According to PET-MAD-S 1.6 (machine-learned potential), Sc5Ru4Au [P4/mmm, tetragonal] has a volume per atom of 16.9 Å³/atom.
According to HSE06, ordered Hg0.5Zn0.5S0.75Se0.25 [Cm, monoclinic] has a volume per atom of 23.6 Å³/atom.
According to PET-OMat-S (machine-learned potential), MoW3Co2Ni8Cu2 [I4/mmm] has a volume per atom of 12.1 Å³/atom.
Experimentally, CaZrSi2O7 (C2) has a volume of 12.38 Å³/atom (diffraction). At the MACE-MPA-0 (machine-learned potential) level, gittinsite (CaZrSi2O7) shows a volume per atom of 12.9 Å³/atom.
At the rVV10 level, BiSb3S3Te3 [Pm] shows a volume per atom of 30.8 Å³/atom.
At the PET-MAD-S 1.6+D3(BJ) (machine-learned potential) level, K2NaYCl6 [R-3, rhombohedral] shows a volume per atom of 28.1 Å³/atom.
At the PBEsol level, ordered Mg0.25Zn0.75S [Cm, monoclinic] shows a volume per atom of 20.0 Å³/atom.
At the PBEsol level, V9Ir [C2/m] shows a volume per atom of 12.9 Å³/atom.